First-principles data

## orthorhombic Br4CsKPd (space group Pmmm)
DFT-LDA results
ΔE_f: -1.52 eV atom⁻¹

## hexagonal AsMn9Mo4 (space group P63/mmc)
DFT (PBE) results
ΔE_f: 0.35 eV atom⁻¹

## orthorhombic O5VW (space group Pmc21)
DFT (PBEsol) results
ΔE_f: -2.18 eV atom⁻¹

## trigonal ordered W0.5Mo0.5N (space group P-3m1)
DFT (PBEsol) results
ΔE_f: -0.73 eV atom⁻¹

## orthorhombic Al2AsGa2N3 (space group Fmm2)
r2SCAN+D3(BJ) results
remark: doubtful: it includes the strain energy of another functional's geometry
ΔE_f: -0.73 eV atom⁻¹

## tetragonal CoGa3 (space group P42/mnm)
DFT (PBE) results
ΔE_f: -0.27 eV atom⁻¹
measured: formation enthalpy = -118 kJ/mol (give or take 0.023, by high-temperature direct synthesis calorimetry)

## InAlO3 (space group Pm-3m)
DFT (r2SCAN) results
ΔE_f: -2.08 eV atom⁻¹

## orthorhombic Al2B2N3P (space group Pmm2)
rVV10 results
ΔE_f: -0.59 eV atom⁻¹

## CePdSn (space group F-43m)
DFT-LDA results
ΔE_f: -0.75 eV atom⁻¹

## ZnS (space group P3m1)
PBE+D3(BJ) results
remark: doubtful: it includes the strain energy of another functional's geometry
ΔE_f: -0.88 eV atom⁻¹
measured: ZnS (sphalerite, F-43m): formation enthalpy = -202.9 kJ/mol (298 K)

## tetragonal LiNaS4Sc2 (space group P4/mmm)
PET-OMAD-S (machine-learned potential) results
ΔE_f: -1.66 eV atom⁻¹

## hexagonal FeGeRh (space group P-62m)
DFT (PBEsol) results
ΔE_f: -0.23 eV atom⁻¹

## orthorhombic InS2ScTe (space group Imm2)
DFT (PBE) results
ΔE_f: -0.93 eV atom⁻¹

## tetragonal Cu3IrNb4 (space group P4/mmm)
revPBE results
ΔE_f: -0.09 eV atom⁻¹

## tetragonal FeRuV2 (space group P4/mmm)
DFT (r2SCAN) results
remark: doubtful: it includes the strain energy of another functional's geometry
ΔE_f: -0.19 eV atom⁻¹

## orthorhombic BiCrO4 (space group Cmcm)
DFT (PBEsol) results
remark: doubtful: it includes the strain energy of another functional's geometry
ΔE_f: -1.52 eV atom⁻¹

## rhombohedral C5PbSi4 (space group R3m)
SCAN results
remark: doubtful: it includes the strain energy of another functional's geometry
ΔE_f: 0.22 eV atom⁻¹

## hexagonal MoS4Ta (space group P-6m2)
optB88-vdW results
remark: doubtful: it includes the strain energy of another functional's geometry
ΔE_f: -1.21 eV atom⁻¹

## Tl4O3 (space group P21/m)
DFT-LDA results
ΔE_f: -0.73 eV atom⁻¹

## trigonal GeHf2O6 (space group P-3m1)
AM05 results
remark: doubtful: it includes the strain energy of another functional's geometry
ΔE_f: -2.66 eV atom⁻¹

## cubic AlNb6Sb (space group Pm-3)
optB88-vdW results
remark: doubtful: it includes the strain energy of another functional's geometry
ΔE_f: -0.13 eV atom⁻¹

## AsSbSeTe2, sheet
DFT-LDA results
ΔE_f: -0.07 eV atom⁻¹

## monoclinic HNaO4Te (space group P21/c)
SCAN results
remark: doubtful: it includes the strain energy of another functional's geometry
ΔE_f: -1.22 eV atom⁻¹

## orthorhombic CaO6Sn2Sr (space group Pmm2)
r2SCAN+rVV10 results
remark: doubtful: it includes the strain energy of another functional's geometry
ΔE_f: -2.46 eV atom⁻¹

## monoclinic ordered InP0.75As0.25 (space group Cm)
r2SCAN+D3(BJ) results
ΔE_f: -0.36 eV atom⁻¹

## rhombohedral ordered SnS0.6Te0.4 (space group R-3m)
DFT (PBE) results
remark: doubtful: it includes the strain energy of another functional's geometry
ΔE_f: -0.33 eV atom⁻¹

## tetragonal NbO5Ta (space group I4mm)
SevenNet-l3i5 (machine-learned potential) results
ΔE_f: -2.57 eV atom⁻¹

## monoclinic Al3Ga2InSb6 (space group Pm)
DFT (PBEsol) results
ΔE_f: -0.10 eV atom⁻¹

## cubic IrSi (space group F-43m)
DFT (r2SCAN) results
remark: doubtful: it includes the strain energy of another functional's geometry
ΔE_f: -0.22 eV atom⁻¹
measured: IrSi (Pnma): formation enthalpy = -134 kJ/mol (298 K)

## orthorhombic CNZr2 (space group Pmmn)
DFT-LDA results
ΔE_f: -1.48 eV atom⁻¹

## Co5Ag6Au (space group P3m1)
BLYP results
remark: doubtful: it includes the strain energy of another functional's geometry
ΔE_f: 0.29 eV atom⁻¹

## Si5C3Ge2 (space group Imm2)
DFT-LDA results
remark: doubtful: it includes the strain energy of another functional's geometry
ΔE_f: 0.14 eV atom⁻¹